Computed values

formula, space group, system, method, remark, result, observed
BiSbSeTe2, -, "ultrathin sheet, uniaxial strain of +3.2% in the sheet plane, transverse to the shortest primitive vector, no Poisson relaxation", HSE06@PBE, -, computed minimum direct energy gap 1.282 eV, -
tetragonal GeSb2Te4, "I-4m2, #119", -, PET-MAD-S 1.6 (machine-learned potential), -, volume per atom 31.8 Å³ per atom, -
ZnO, -, -0.8% uniaxial deformation along [1-100], r2SCAN+D3(BJ)-ATM, without LO-TO splitting, highest Γ-point phonon frequency 553 cm^-1, "ZnO (P63mc): highest zone-centre phonon = 552 cm⁻¹ (the silent B1 mode, at 10 K, by inelastic neutron scattering, on a single crystal)"
B2 RhY, "Pm-3m, #221", -1.5% uniaxial deformation along [001], revPBE, -, D(E) averaged from about 0.2 eV below to about 0.2 eV above E_F 0.539 states/eV per atom; E(ε) − E(0) 0.581 meV/atom; longitudinal stress in uniaxial tension (+) or compression (−) -1.044 GPa, -
Mn2AlNbS6, R3, -, GGA-PBE, -, D(E) averaged from about 0.2 eV below to about 0.2 eV above E_F 0.327 states/eV per atom; near-E_F spin polarization -84.78 %; largest on-site spin moment 3.855 Bohr magnetons, -
B20 MnSi, -, biaxially strained by -1% in the (001) plane, vdW-DF-cx, -, magnetization M 0.47 μ_B/atom, "unstrained MnSi (cubic B20, P213): saturation moment per atom = 0.2 μB (single crystal, SQUID magnetometry)"
cubic Pb3Y, "Pm-3m, #221", -, PET-OMAD-S (machine-learned potential), -, volume per atom 27.8 Å³ per atom, volume = 27.89 Å³/atom (diffraction)
orthorhombic ZnMgO2, "Pmn21, #31", biaxially strained by +1.6% in the (001) plane, GGA-PBE, -, E(ε) − E(0) 3.699 meV/atom; direction-averaged in-plane stress σ_ip (positive for tension) 3.034 GPa, -
orthorhombic Ba2Mn2Sb3Bi, "Immm, #71", -, GGA-PBE, -, volume per atom 31.3 Å³ per atom, -
orthorhombic NiPdGe2, "Pmn21, #31", -0.5% uniaxial deformation along [100], GGA-PBEsol, -, D(E) averaged from about 0.2 eV below to about 0.2 eV above E_F 0.263 states/eV per atom; E(ε) − E(0) 0.056 meV/atom; longitudinal stress in uniaxial tension (+) or compression (−) -0.213 GPa, -
In2GaAlO6, P-6m2, +1% biaxial strain in the (0001) plane, HSE, -, computed band-gap energy 3.13 eV, -
rhombohedral Hg5Se2Te3, "R3m, #160", -, PBE+D3(BJ), -, formation enthalpy -0.10 eV/atom, -
AsP, -, "ultrathin sheet, under an in-plane biaxial strain of -1.5%", GGA-PBEsol, -, electron affinity 4.06 eV, -
hexagonal FeSr3N3, "P63/m, #176", -, GGA-PBE, -, D(E) averaged from about 0.4 eV below to about 0.4 eV above E_F 0.244 states/eV per atom; largest on-site spin moment 1.450 Bohr magnetons, -
monoclinic SiSn, "Cm, #8", applied [100]–[010] shear of +1.5%, GGA-PBEsol, -, avg. NN distance r_NN 2.503 angstrom; shortest Sn–X distance (X in the first shell) 2.531 angstrom; longest Sn bond length in the first coordination shell 2.810 angstrom, -
hexagonal Be, "P63/mmc, #194", "+1.6% (0001) biaxial strain, out-of-plane dimension fixed", PET-MAD-S 1.6 (machine-learned potential), without LO-TO splitting, highest Γ-point phonon frequency 656 cm^-1, -
monoclinic Ti2Zr3Hf3O16, "C2, #5", biaxially strained by -0.5% in the (010) plane, GGA-PBE, -, volume per atom 11.1 Å³ per atom, -
beta-CuCNS, "P63mc, #186", -, GGA-PBEsol, -, volume per atom 16.6 Å³ per atom, CuCNS (Pbca): volume = 16.53 Å³/atom (diffraction)
zinc-blende ZnS, -, biaxially strained by +0.75% in the (110) plane, Stillinger-Weber (force field), -, E(ε) − E(0) 0.661 meV/atom; direction-averaged in-plane stress σ_ip (positive for tension) 0.671 GPa, -
orthorhombic Nb2NaO5, "Cmmm, #65", -, GGA-PBEsol, -, volume per atom 12.1 Å³ per atom, -
zinc-blende PbTe, "F-43m, #216", -, GGA-PBE, -, D_calc 5.670 g cm⁻³; avg. NN distance r_NN 3.170 angstrom; lattice constant a 7.320 angstrom; shortest Pb–X distance (X any atom) 3.170 angstrom, PbTe (Fm-3m): density = 8.16 g/cm³ (300 K)
WMo3S6Se2, Cm, -, PET-OMat-S+D3(BJ) (machine-learned potential), -, arithmetic mean of the Voigt and Reuss shear moduli 35.91 GPa; E_VRH 88.80 GPa; Poisson's ratio ν_H in the Hill approximation 0.236, -
orthorhombic AlGa2PAs2, "Imm2, #44", "+1% (001) biaxial strain, out-of-plane dimension fixed", mBJ, -, m_e* 0.12 m_0, -
PbCdSeTe, R3m, +0.8% uniaxial strain along [0001], PET-OMat-S (machine-learned potential), without LO-TO splitting, highest Γ-point phonon frequency 125 cm^-1, -
trigonal SnCd2MgO4, "P3m1, #156", same cell size and shape as MgCd2ZnO4, r²SCAN, -, avg. NN distance r_NN 2.042 angstrom; average nearest-neighbor distance at the 4-coordinate Sn site 2.212 angstrom, -
CsHSO4, P21/c, -1.5% biaxial strain in the (100) plane, PBE+D3(BJ), -, volume per atom 15.7 Å³ per atom, unstrained CsHSO4 (P21/c): volume = 16.31 Å³/atom (diffraction)
trigonal In2GaP2Bi, "P3m1, #156", -, GGA-PBEsol, -, formation enthalpy -0.10 eV/atom, -
monoclinic FeMoTi2, "P2/m, #10", "+2% uniaxial deformation along [001], cell otherwise fixed", GGA-PBE, -, avg. NN distance r_NN 2.582 angstrom; shortest Mo–X distance (X in the first shell) 2.620 angstrom; longest Mo bond length in the first coordination shell 3.134 angstrom, -
cubic Pd4LaGd, "F-43m, #216", biaxially strained by -1% in the (001) plane, GGA-PBEsol, -, magnetization M 1.17 μ_B/atom, -
orthorhombic Zr2NbInH6, "Amm2, #38", at a pressure of 1.5 GPa, rVV10, -, lattice constant a 5.866 angstrom; unit-cell parameter b 3.209 angstrom; c-axis length 11.79 angstrom; D_calc 5.929 g cm⁻³; avg. NN distance r_NN 1.975 angstrom; average nearest-neighbor distance at the 6-coordinate In site 2.341 angstrom, -
tetragonal K4OI2, "I4/mmm, #139", biaxially strained by +1% in the (100) plane, GGA-PBE, -, computed minimum direct energy gap 1.220 eV, -
ZrHf3Se8, -, "ultrathin sheet, uniaxial strain of +3% parallel to the shortest primitive vector", GGA-PBE, -, computed band-gap energy 0.60 eV, -